Computed values

## WNi₂Al (Fm3̄m)
GGA-PBE results
remark: without LO-TO splitting
highest Γ-point phonon frequency: 296 cm^-1

## Cd₂Zn₆S₅Se₃ (P3m1)
Stillinger-Weber (force field) results
remark: without LO-TO splitting
highest Γ-point phonon frequency: 454 cm^-1

## AlB2-type VB2 (P6/mmm)
r²SCAN results
remark: without LO-TO splitting
highest Γ-point phonon frequency: 939 cm^-1

## Se (P3₁21), +1.5% biaxial strain in the (0001) plane
PBE+D3(BJ) results
remark: without LO-TO splitting
highest Γ-point phonon frequency: 206 cm^-1
observed: unstrained Se (P3221): highest zone-centre phonon = 237 cm⁻¹ (Raman-active A1 mode)

## PtPd2Ni5Si8 (Pm)
PET-OMat-S (machine-learned potential) results
remark: without LO-TO splitting
highest Γ-point phonon frequency: 427 cm^-1

## baddeleyite-type TiO₂ (P2₁/c)
GGA-PBEsol results
remark: without LO-TO splitting
highest Γ-point phonon frequency: 778 cm^-1
observed: TiO2 (rutile, P42/mnm): highest zone-centre phonon = 826 cm⁻¹ (Raman-active B2g mode)

## TaNbAsP (Cm)
SevenNet-l3i5 (machine-learned potential) results
remark: without LO-TO splitting
highest Γ-point phonon frequency: 353 cm^-1

## ordered RuGe₀.₂₅Si₀.₇₅ (R3)
PET-OMat-S (machine-learned potential) results
remark: without LO-TO splitting
highest Γ-point phonon frequency: 420 cm^-1

## MgCdZnTe3 (P3m1)
MACE-MPA-0 (machine-learned potential) results
remark: without LO-TO splitting
highest Γ-point phonon frequency: 174 cm^-1

## Au3Bi (Fm-3m)
GGA-PBEsol results
remark: without LO-TO splitting
highest Γ-point phonon frequency: 85 cm^-1

## Cu2HOI (Pnma)
SevenNet-l3i5 (machine-learned potential) results
remark: doubtful: it relaxed to a cell whose proportions differ from the given one's by over 8%; without LO-TO splitting
highest Γ-point phonon frequency: 3631 cm^-1

## InN, -2.25% biaxial strain in the (10-10) plane
WC results
remark: without LO-TO splitting
highest Γ-point phonon frequency: 573 cm^-1
observed: InN (F-43m): highest zone-centre phonon = 457 cm⁻¹ (film, Raman scattering)

## ordered HgSe₀.₅Te₀.₅ (P4̄m2)
Stillinger-Weber (force field) results
remark: without LO-TO splitting
highest Γ-point phonon frequency: 205 cm^-1

## TiTaAl₆ (Cmmm)
PET-MAD-S 1.6 (machine-learned potential) results
remark: without LO-TO splitting
highest Γ-point phonon frequency: 373 cm^-1

## rock-salt HfN (Fm-3m)
r²SCAN results
remark: without LO-TO splitting
highest Γ-point phonon frequency: 493 cm^-1

## InGa₂Sb₂As (Imm2), on the lattice of InAl2Sb2As
GGA-PBEsol results
remark: without LO-TO splitting
highest Γ-point phonon frequency: 244 cm^-1

## rhombohedral Sb (R-3m)
PET-OMAD-S (machine-learned potential) results
remark: without LO-TO splitting
highest Γ-point phonon frequency: 135 cm^-1
observed: highest zone-centre phonon = 149.2 cm⁻¹ (rhombohedral beta-phase (grey arsenic type), Raman spectroscopy)

## AlBNAs (R3m)
PET-MAD-S 1.6 (machine-learned potential) results
remark: without LO-TO splitting
highest Γ-point phonon frequency: 923 cm^-1

## InBP₂ (P4̄m2)
GGA-PBE results
remark: without LO-TO splitting
highest Γ-point phonon frequency: 628 cm^-1

## 1T-NbTe₂ (P3̄m1), +3% biaxial strain in the (0001) plane
optB86b-vdW results
remark: without LO-TO splitting
highest Γ-point phonon frequency: 240 cm^-1
observed: unstrained NbTe2 (monoclinic distorted 1T, C2/m): highest zone-centre phonon = 254.1 cm⁻¹ (Raman spectroscopy)

## Ni₄Pd (Immm)
PET-OMat-S (machine-learned potential) results
remark: without LO-TO splitting
highest Γ-point phonon frequency: 256 cm^-1

## InAl₂P₃ (P3m1), +2% uniaxial strain along [1-100]
GGA-PBE results
remark: without LO-TO splitting
highest Γ-point phonon frequency: 426 cm^-1

## La₂V₂O₉ (C2/m)
PET-OMat-S (machine-learned potential) results
remark: without LO-TO splitting
highest Γ-point phonon frequency: 764 cm^-1

## TlBr, sheet, +1.6% biaxial strain in its plane
GGA-PBE results
remark: without LO-TO splitting
highest Γ-point phonon frequency: 110 cm^-1